{"compound": "orthorhombic perovskite ZnGeO3", "method": "G0W0+BSE", "refractive index at 589 nm including excitonic effects": 2.040}
{"compound": "ordered Mg0.5Zn0.5SiN2", "space_group": "I-4, no. 82", "method": "G0W0+BSE", "refractive index at 589 nm including excitonic effects": 2.242}
{"compound": "A-type Lu2O3", "space_group": "P-3m1, no. 164", "experimental value": "Lu2O3 (Ia-3): refractive index 1.9349 (single crystal, at 589.3 nm, small-prism refractometry)", "method": "HSE06+BSE", "refractive index at 589 nm including excitonic effects": 2.126}
{"compound": "Ba2ZrSnO6", "space_group": "Fm-3m, no. 225", "method": "HSE06+BSE", "refractive index at 589 nm including excitonic effects": 2.154}
{"compound": "BaSr2Si3O9", "space_group": "R3m, no. 160", "method": "HSE06+BSE", "refractive index at 589 nm including excitonic effects": 1.937}
{"compound": "LaLu3Al4O12", "space_group": "Im-3m, no. 229", "method": "HSE06+BSE", "refractive index at 589 nm including excitonic effects": 2.163}
{"compound": "RaF2", "space_group": "Fm-3m", "method": "HSE06+BSE", "refractive index at 589 nm including excitonic effects": 1.606}
{"compound": "LaAlGeO5", "space_group": "C2/c, no. 15", "method": "HSE06+BSE", "refractive index at 589 nm including excitonic effects": 1.974}
{"compound": "Ag2Al2S3O", "space_group": "C2, no. 5", "method": "G0W0+BSE", "refractive index at 589 nm including excitonic effects": 2.322}
{"compound": "LiBS2", "space_group": "I-42d", "method": "HSE06+BSE", "refractive index at 589 nm including excitonic effects": 2.477}
{"compound": "Li2H6SO3", "space_group": "Amm2, no. 38", "method": "HSE06+BSE", "refractive index at 589 nm including excitonic effects": 1.925}
{"compound": "AuBO2", "space_group": "C2/c, no. 15", "method": "HSE06+BSE", "refractive index at 589 nm including excitonic effects": 2.194}
{"compound": "CaMgF4", "space_group": "P4/mmm", "method": "HSE06+BSE", "refractive index at 589 nm including excitonic effects": 1.543}
{"compound": "brownmillerite-type Ca2Al2O5", "method": "HSE06+BSE", "refractive index at 589 nm including excitonic effects": 1.859}
{"compound": "Ga2BN3", "space_group": "Amm2", "method": "HSE06+BSE", "refractive index at 589 nm including excitonic effects": 2.342}
{"compound": "SrZrSb2O8", "space_group": "Cmmm", "method": "HSE06+BSE", "refractive index at 589 nm including excitonic effects": 2.133}